Calculations on Hf₂ZrS₃Se₃ (Cm) with DFT-LDA yield a calculated lowest direct band-gap energy E_dir of 0.567 eV. Calculations on a 2D form of Janus SnSSe (1L nanosheet) with PBE+D3(BJ) yield a calculated lowest direct band-gap energy E_dir of 1.368 eV. With HSE06@PBE, we obtain for MgCdS₂(112̄0) surface (P3m1) (8.1-Å-thick slab) a calculated lowest direct band-gap energy E_dir of 3.599 eV. Calculations on Te₅Se(100) surface (C2) (11.7-Å-thick slab) with DFT-LDA yield a calculated lowest direct band-gap energy E_dir of 0.523 eV. Calculations on magnesium sulphide (MgS) (P6₃mc) with DFT-LDA yield a calculated lowest direct band-gap energy E_dir of 3.359 eV. With DFT (PBEsol), we obtain for Cu₂CdSnO₄(010) surface (C2/m) (6.5-Å-thick slab) (remark: doubtful: the gap is so narrow that the bands may be crossed or inverted) a calculated lowest direct band-gap energy E_dir of 0.142 eV. When bulk Mg2Sn (Fm-3m) is measured, the smallest direct gap is 1.2 eV. Calculations on antifluorite magnesium stannide(111) surface (Fm3̄m) (7.8-Å-thick slab) with r2SCAN meta-GGA yield a calculated lowest direct band-gap energy E_dir of 1.599 eV. Calculations on GaAlS₃(100) surface (C2/m) (22.7-Å-thick slab) with PBEsol+D3 yield a calculated lowest direct band-gap energy E_dir of 0.707 eV. Calculations on the (010) surface of Al4PAs3 (Cm) (10.0 Å film) with HSE06@PBE yield a calculated lowest direct band-gap energy E_dir of 1.828 eV. Calculations on BiNbTe₄(110) surface (Imma) (5.7-Å-thick slab) with DFT (PBEsol) (remark: doubtful: the gap is so narrow that the bands may be crossed or inverted) yield a calculated lowest direct band-gap energy E_dir of 0.059 eV. With HSE06@PBE, we obtain for a 2D form of Mo₂S₃Se (Pm) (2-layer-thick film) a calculated lowest direct band-gap energy E_dir of 1.693 eV. Calculations on the (11-20) surface of MgZn2S2Se (P3m1) (4.0 Å film) with HSE06@PBE yield a calculated lowest direct band-gap energy E_dir of 3.793 eV. Measurements on Ga2Te5 (I4/m) find a smallest direct gap of 1.36 eV (film, optical absorption corrected for scattering). With DFT (PBE), we obtain for digallium pentatelluride (Ga₂Te₅) (I4/m) a calculated lowest direct band-gap energy E_dir of 0.980 eV. Calculations on a 2D form of Bi₂Sb₂Se₃S₃ (Cm) (2-layer-thick film) with PBE0@PBE yield a calculated lowest direct band-gap energy E_dir of 1.239 eV. Measurements on ZnTiO3 (R-3) find a band gap of 3.1 eV. With DFT (PBE), we obtain for zinc metatitanate (ZnTiO₃) (Pna2₁) a calculated lowest direct band-gap energy E_dir of 2.838 eV. With HSE06@PBE, we obtain for T2-MgAl₂C₂ (P3̄m1) a calculated lowest direct band-gap energy E_dir of 3.850 eV. With HSEsol, we obtain for Zn₂SSe(101̄0) surface (P6₃mc) (3.4-Å-thick slab) a calculated lowest direct band-gap energy E_dir of 3.304 eV. Calculations on AlScGaN₃(110) surface (I4mm) (6.5-Å-thick slab) with DFT (PBE) yield a calculated lowest direct band-gap energy E_dir of 1.484 eV. Calculations on InGa₂Al₃As₆ (Cm) with HSE06@PBE yield a calculated lowest direct band-gap energy E_dir of 1.561 eV. Calculations on GeSiO₄(110) surface (C222₁) (5.1-Å-thick slab) with HSE06@PBE yield a calculated lowest direct band-gap energy E_dir of 6.035 eV. When MgZnO2 (alloy, P63mc) is measured, the band gap is 4.5 eV (film). With DFT (PBEsol), we obtain for MgZnO₂(110) surface (P4/mmm) (10.7-Å-thick slab) a calculated lowest direct band-gap energy E_dir of 2.457 eV. Experiment gives bulk HfO2 (monoclinic, P21/c) a smallest direct gap of 5.61 eV (powder, 300 K, diffuse reflectance). With PBE0@PBE, we obtain for tetragonal hafnia(100) surface (8.9-Å-thick slab) a calculated lowest direct band-gap energy E_dir of 5.637 eV. With PBE0@PBE, we obtain for Al₂SeS (Pmn2₁) a calculated lowest direct band-gap energy E_dir of 3.118 eV. Calculations on Sc₃In₂AlN₆(100) surface (C2/m) (9.5-Å-thick slab) with revPBE yield a calculated lowest direct band-gap energy E_dir of 0.515 eV. With HSE06@PBE, we obtain for InGaPAs(010) surface (Pm) (14.2-Å-thick slab) a calculated lowest direct band-gap energy E_dir of 1.601 eV. As measured, Si (Fd-3m) has a smallest direct gap of 3.4 eV (300 K). Calculations on diamond cubic Si (Fd-3m) with HSE06@PBE yield a calculated lowest direct band-gap energy E_dir of 3.290 eV. Experimentally, bulk SiO2 (P42/mnm) has an optical gap of 8.75 eV (single crystal, 290 K, optical absorption threshold). Calculations on a (100) slab of stishovite (silicon dioxide) (6.3-Å-thick slab) with DFT (PBEsol) yield a calculated lowest direct band-gap energy E_dir of 4.708 eV. Calculations on a 2D form of Bi₃SbTe₆ (Pm) (2-layer-thick film) with DFT-LDA yield a calculated lowest direct band-gap energy E_dir of 0.484 eV. Calculations on GeSiCSn(112̄0) surface (R3m) (7.5-Å-thick slab) with rSCAN yield a calculated lowest direct band-gap energy E_dir of 0.426 eV. Experiment gives SnO2 (P42/mnm) a band gap of 3.5 eV (n-type electrode). With HSE06@PBE, we obtain for rutile stannic oxide (P4₂/mnm) a calculated lowest direct band-gap energy E_dir of 2.830 eV. Calculations on the (11-20) surface of PbCdSSe (R3m) (10.4 Å film) with HSE06 hybrid DFT yield a calculated lowest direct band-gap energy E_dir of 2.481 eV. With rev-vdW-DF2, we obtain for a sheet of MgZnI4 (P2/m) (2 layers) a calculated lowest direct band-gap energy E_dir of 2.166 eV.